Within GGA-PBE, double perovskite Ba2NiMoO6 (Fm-3m) is found to have a calculated band gap of 0.92 eV.
Al3 As2 P1 (P3m1) was studied in HSE06@PBE, where its calculated band gap equals 2.06 eV.
Within HSE06@PBE, a sheet of Se2 Sn1 (+1.2% biaxial strain in its plane) is found to have a calculated band gap of 1.44 eV.
Within GGA-PBE, Co3 Fe1 Mn2 Ni6 (Pmm2) (-0.8% biaxial strain in the (001) plane) is found to have a calculated band gap of 0.00 eV.
Within vdW-DF-cx, Hf1 O6 Pb1 Sn1 Sr1 (Pmmm) (at 6 GPa) is found to have a calculated band gap of 3.37 eV.
Cl1 N1 Ni2 (P4_2) was studied in GGA-PBE (remark: doubtful: the gap is so narrow that the bands may be crossed or inverted), where its calculated band gap equals 0.08 eV.
kesterite Ag2ZnSiSe4 (+2% uniaxial strain along [100], other dimensions held) was studied in GGA-PBE, where its calculated band gap equals 0.71 eV.
Within PBE0@PBE, S1 Se3 W2 (P3m1) is found to have a calculated band gap of 1.87 eV.
Experiment gives WSe2 (P63/mmc) a band gap of 1.2 eV (n-type). 2H-WSe2 (P6_3/mmc) was studied in B3LYP, where its calculated band gap equals 1.94 eV.
Fe1 Ga3 (P4_2/mnm) was studied in r2SCAN meta-GGA, where its calculated band gap equals 0.60 eV.
Within PBE+D3, Bi1 Br6 Cs2 Li1 (Fm-3m) (+1% uniaxial strain along [111], other dimensions held) is found to have a calculated band gap of 2.81 eV.
In experiments on unstrained PbTe (Fm-3m), the band gap is 0.32 eV (direct). Within GW (G0W0 from PBE), rock-salt PbTe (-1.5% biaxial strain in the (110) plane) is found to have a calculated band gap of 0.98 eV.
Ag1 P2 Y1 Zn1 (P3m1) was studied in HSE06@PBE, where its calculated band gap equals 0.97 eV.
When unstrained SrTiO3 (cubic perovskite, Pm-3m) is measured, the band gap is 3.2 eV. cubic SrTiO3 (Pm-3m) (+1.6% biaxial strain in the (001) plane, other dimensions held) was studied in GW (G0W0 from PBE), where its calculated band gap equals 3.26 eV.
Within LAK, Al2 Si2 Sr1 (P-3m1) (at 1.5 GPa) is found to have a calculated band gap of 0.00 eV.
Within HSE06@PBE, Na3AsSe4 (P-421c) (+2.25% biaxial strain in the (001) plane) is found to have a calculated band gap of 1.32 eV.
Within r2SCAN meta-GGA, Ge4 Se1 Sn1 Te4 (Cm) (-2% biaxial strain in the (010) plane) (remark: doubtful: the k-points may have missed a band edge, or a crossing of bands) is found to have a calculated band gap of 0.40 eV.
As measured, unstrained GaPO4 (P3121) has a band gap of 7.1 eV. GaPO4 (C2221) (-0.8% uniaxial strain along [010]) was studied in B3LYP, where its calculated band gap equals 6.76 eV.
Within HSE06 hybrid DFT, a sheet of Cr1 Te2 (remark: not the ground state) is found to have a calculated band gap of 0.00 eV.
O4 Si1 Sn1 (Cmmm) (+1.5% biaxial strain in the (001) plane) was studied in HSE06@PBE, where its calculated band gap equals 3.42 eV.
GeSi3 (R3m) (+1% biaxial strain in the (0001) plane) was studied in GGA-PBE, where its calculated band gap equals 0.55 eV.
Re1 S4 Zr1 (P-6m2) was studied in SCAN, where its calculated band gap equals 0.00 eV.
Within GGA-PBE, Al2 C1 N1 Ti4 (P-3m1) (at 10 GPa) is found to have a calculated band gap of 0.00 eV.
Experimentally, C2 Na2 Pd1 (P-3m1) has a smallest direct gap of 2.09 eV (powder, diffuse reflectance). C2 Na2 Pd1 (P-3m1) was studied in r2SCAN meta-GGA, where its calculated band gap equals 0.99 eV.
Within GGA-PBEsol, La1 O6 Ti2 Y1 (P4/mmm) (at 3 GPa) is found to have a calculated band gap of 0.00 eV.
Ge1 O7 Sc2 Si1 (Cm) (+1.6% biaxial strain in the (001) plane) was studied in HSE06 hybrid DFT, where its calculated band gap equals 6.45 eV.
A sheet of Ge1 Se1 was studied in HSE06 hybrid DFT, where its calculated band gap equals 1.54 eV.
In the lab, O3 Ti1 Zn1 (R-3) at ambient pressure shows a band gap of 3.1 eV. O3 Ti1 Zn1 (Pm-3m) (at 3 GPa) was studied in DFT-LDA, where its calculated band gap equals 0.00 eV.
As measured, SnO (P4/nmm) has a band gap of 0.7 eV. Within HSE06@PBE, SnO (Pmn21) is found to have a calculated band gap of 2.00 eV.
Experimentally, unstrained BaZr0.5Sn0.5O3 (alloy, Pm-3m) has a band gap of 4.2 eV (UV-vis diffuse reflectance at room temperature). Ba2 O6 Sn1 Zr1 (P4/mmm) (+2% uniaxial strain along [110], other dimensions held) was studied in revTPSS, where its calculated band gap equals 3.38 eV.
Within HSE06 hybrid DFT, Au4InSb (F-43m) is found to have a calculated band gap of 0.00 eV.
Within r2SCAN meta-GGA, Co3 O6 Te1 (R3) (remark: not the ground state) is found to have a calculated band gap of 0.74 eV.